Crystal & Space group & System & Theory & Remark & Volume [A^3/atom] & lab value \\
\hline
CaMnO3 & Pm-3m & at 7.5 GPa & PET-OMat-S (machine-learned potential) & - & 10.4 & - \\
tetragonal YScN2 & P4/mmm & - & DFT (r2SCAN) & - & 13.2 & - \\
monoclinic Na2CaSnO4 & C2/m & -0.8% isotropic strain within the (010) plane & DFT-LDA & - & 12.1 & - \\
orthorhombic HfZrGe2O8 & C222 & - & DFT (r2SCAN) & - & 12.3 & - \\
HfReS2Te2 & Imm2 & +2% biaxial strain in the (001) plane & PET-MAD-S 1.6 (machine-learned potential) & - & 25.0 & - \\
orthorhombic ordered Hf0.75Ti0.25Si2 & C222 & - & DFT (PBE) & - & 15.7 & - \\
HgI & Fm-3m & - & rev-vdW-DF2 & - & 33.6 & HgI (I4/mmm): volume 35.39 Å³/atom (diffraction) \\
monoclinic In5BP6 & Cm & - & DFT (PBEsol) & - & 22.4 & - \\
monoclinic W3TaGe2Si6 & C2/m & - & SevenNet-l3i5 (machine-learned potential) & - & 14.4 & - \\
LaFe2Ge2 & I4/mmm & - & DFT (PBE) & - & 17.4 & - \\
dolomite-type MgCdC2O6 & R-3 & - & DFT (PBEsol) & - & 10.3 & volume 10.30 Å³/atom (diffraction) \\
tetragonal Sr2TiMnO6 & P4/mmm & - & DFT (PBE) & not the ground state & 11.8 & - \\